| crystal | space group | case | method | remark | result | measured |
|---|---|---|---|---|---|---|
| AlFe₂Ga₂Lu | #191 | - | DFT (PBE) | - | maximum local spin moment 1.640 μ_B | - |
| CsMnO₂ | #64 | - | PBE+U | - | maximum local spin moment 3.980 μ_B | - |
| CrN | #139 | - | DFT (PBE) | - | maximum local spin moment 2.044 μ_B | CrN (orthorhombic, Pnma): ordered moment 2.4 μB (for Cr) |
| VSnS4 | P-3m1 | -1% uniaxial strain along [1-100] | DFT (LDA) | - | maximum local spin moment 1.226 μ_B; total energy per atom referenced to zero strain 0.631 meV per atom; uniaxial normal stress (compression negative) -1.294 GPa | - |
| yavapaiite-type BaMoO₈P₂ | - | biaxial ε∥ = +1.6%, (001) plane | DFT (PBEsol) | doubtful: differences from other cells or methods may come from unequal k-meshes, smearings or other settings | maximum local spin moment 1.659 μ_B | BaMoO8P2 (C2/m): ordered moment 1.42 μB (for Mo, with a calculated covalent form factor, at 1.5 K, by neutron diffraction, on a powder) |
| Ni₃Pd₃Ti₂ | #194 | - | DFT (PBE) | - | maximum local spin moment 0.000 μ_B | - |
| ordered Ni₅Ga₁.₅Al₁.₅ | #6 | - | DFT (PBE) | - | maximum local spin moment 0.000 μ_B | - |
| K3CoF6 | Fm-3m | +4.5% biaxial strain in the (001) plane | DFT (PBEsol) | - | maximum local spin moment 3.102 μ_B; total energy per atom referenced to zero strain 13.05 meV per atom; average in-plane stress (σxx + σyy)/2 (tensile > 0) 3.177 GPa | - |
| MnSe | #26 | -3% axial strain in the [100] direction | DFT (PBE) | - | maximum local spin moment 4.410 μ_B | - |
| magnetite (Fe₃O₄) | #227 | biaxial ε∥ = +1.2%, (001) plane | DFT (PBE) | not the ground state | maximum local spin moment 3.882 μ_B; total energy per atom referenced to zero strain 1.114 meV per atom; average in-plane stress (σxx + σyy)/2 (tensile > 0) 1.765 GPa | unstrained Fe3O4 (Fd-3m): ordered moment 4 μB (powder, for Fe, 298 K, A (tetrahedral) site, room temperature uncertain) |
| LiMn₄NaS₈ | #216 | biaxial ε∥ = +1%, (110) plane | DFT (PBEsol) | - | maximum local spin moment 2.527 μ_B; total energy per atom referenced to zero strain 0.914 meV per atom; average in-plane stress (σxx + σyy)/2 (tensile > 0) 0.892 GPa | - |
| O₃TiV | #161 | - | DFT (PBE) | - | maximum local spin moment 2.063 μ_B | - |
| Fe3Ni | Pm-3m | on the lattice of Fe3Pd | DFT (PBEsol) | - | maximum local spin moment 2.714 μ_B | - |
| O₄PV | #65 | - | DFT (r2SCAN) | - | maximum local spin moment 1.305 μ_B | O4PV (Cmcm): ordered moment 0.8 μB (for V, 2 K, neutron powder diffraction) |
| AsFeMn | #189 | - | DFT (PBEsol) | - | maximum local spin moment 3.023 μ_B | AsFeMn (P4/nmm): ordered moment 3.6 μB (for Mn, neutron diffraction) |
| F₇HfMnTl | #63 | - | PBE+U | - | maximum local spin moment 4.700 μ_B | - |